K2Sc2As2O [I4/mmm] | DFT-r2SCAN (remark: doubtful: the gap is so narrow that the bands may be crossed or inverted) | calculated band gap: 0.1 eV
Lu₃BiO₆ [R3̄] | RS-DDH | calculated band gap: 4.3 eV
pyrochlore lanthanum zirconate | RS-DDH | calculated band gap: 6.2 eV
BaHgIn [P63/mmc] | DFT-HSE06 | calculated band gap: 0.0 eV
ordered Sn₀.₇₅Si₀.₂₅O₂ [I4̄2m], at the lattice parameters of Zr₃SiO₈ | vdW-DF2 | calculated band gap: 0.4 eV
C₁₈H₁₄O₂S₂ [P1̄] | mBEEF | calculated band gap: 1.2 eV
Na₄CdZnSn₂ [C2/m] | DFT (LDA) | calculated band gap: 0.0 eV
SnPt₃Te₈ [P3̄m1] | DFT (LDA) | calculated band gap: 0.0 eV
α-WB [I41/amd] | optB88-vdW | calculated band gap: 0.0 eV [observed: band gap 0 eV (a metal, no gap)]
AuS₂Cl [C222₁], uniaxial strain ∥ [100]: +1%, transverse dimensions constant | HSE06+D3 | calculated band gap: 1.7 eV
MnCo₂InN [P4/mmm], uniaxial [001] strain of +1.6% | DFT-HSE06 | calculated band gap: 0.0 eV
zirconium molybdate (ZrMo₂O₈) [P3̄m1] | rev-vdW-DF2 | calculated band gap: 3.1 eV
AgCuBi [I4/mmm], at the lattice parameters of AgCuSn | PBEsol+D3(BJ) | calculated band gap: 0.0 eV
CdMoF6 [R-3], on the lattice of MgMoF6 | DFT-HSE06 (remark: doubtful) | calculated band gap: 2.2 eV
Na₃Cl₂Br [P3̄m1] | GW (G₀W₀@PBE) | calculated band gap: 7.1 eV
La3Pd4Ga4 [Immm], on the lattice of La3Pd4Si4 | DFT-HSE06 | calculated band gap: 0.0 eV
CaIn₂SiO₆ [Cc], at a pressure of 4 GPa | optPBE-vdW | calculated band gap: 2.4 eV
ScCrO₄ [I4₁/amd], spin-polarized, FM | DFT (LDA) | calculated band gap: 0.0 eV
BZO (BaZrO₃) [I4/mcm], shear strain of +2.25% between the [110] and [001] directions | vdW-DF3-opt1 | calculated band gap: 3.1 eV [observed: BaZrO3 (Pm-3m): optical gap 4.76 eV (assuming an indirect gap, at an unstated temperature, from a Tauc plot of transmission, on a single crystal)]
Pb₂MgSnS₄ [Pmm2], at the lattice parameters of Pb₂CdSnS₄ | DFT (LDA) | calculated band gap: 0.0 eV
MnCo₂B₄ [Immm], ↑↓↑↓ spin order | DFT-HSE06 | calculated band gap: 0.0 eV
RhSn₂ [Cmce] | HSE12 | calculated band gap: 0.0 eV [observed: RhSn2 (C16, I4/mcm): band gap 0 eV (a metal, no gap)]
CoAu₃In₄ [P3̄m1] | PBEsol+DMFT | calculated band gap: 0.0 eV
Ga3Al2P4Sb [Imm2], +3% biaxial strain in the (001) plane | evGW0@PBEsol | calculated band gap: 1.4 eV
C₂₀H₁₃Br₂N [P1̄] | CAM-B3LYP | calculated band gap: 6.5 eV
HfMoS₃Te [P3m1] | PBEsol+DMFT | calculated band gap: 0.0 eV
Ag₂ZnSiSSe₃ [Cm], at the lattice parameters of Ag₂CdSiSSe₃ | M06 | calculated band gap: 1.8 eV
silver cyanide (AgCN) [R3m], biaxially strained by +1% in the (112̄0) plane | TPSSh | calculated band gap: 4.3 eV
BeCdZnSe₃ [Imm2], uniaxial [010] strain of -2.4% | DFT-HSE06 | calculated band gap: 2.3 eV
PdIn₄ [I4₁/a] | DFT-PBEsol | calculated band gap: 0.0 eV
C₃H₇NO₂ [P1̄] | DD-PBE0 | calculated band gap: 10.0 eV
Rb₃SiH₇ [P4/mbm], at the lattice parameters of K₃SiH₇ | HSE06@PBE | calculated band gap: 3.9 eV